Computed values

Task: estimate the r2SCAN result for cubic GaBeOs2 in Fm-3m, #225 (no spin).
Answer: G 101 GPa and modulus of elasticity 270 GPa

Task: estimate the r2SCAN+rVV10 result for antifluorite Mg2Ge in Fm-3m, #225.
Answer: G 50 GPa and modulus of elasticity 116 GPa
Measurements on Mg2Ge (Fm-3m) find a shear modulus of 46.9 GPa (single crystal, isotropic average of measured single-crystal elastic constants).

Task: estimate the r2SCAN result for orthorhombic Pt2MgCaP2 in Pmc21, #26.
Answer: G 41 GPa and modulus of elasticity 109 GPa

Q: What does r2SCAN+rVV10 give for rhombohedral Rh3Se8 in R-3, #148?
A: The G is 57 GPa and the modulus of elasticity is 141 GPa.

Task: estimate the r2SCAN result for orthorhombic GaPtSc in Pnma, #62.
Answer: G 38 GPa and modulus of elasticity 103 GPa

Q: What does r2SCAN+U give for monoclinic Fe2Li3F7 in C2/c, #15?
A: The G is 26 GPa and the modulus of elasticity is 68 GPa.

Task: estimate the r2SCAN+rVV10 result for hexagonal Sc2O2S in P63/mmc, #194.
Answer: G 77 GPa and modulus of elasticity 198 GPa

Q: What does r2SCAN give for MoAg40Au15 in P1?
A: The G is 31 GPa and the modulus of elasticity is 86 GPa.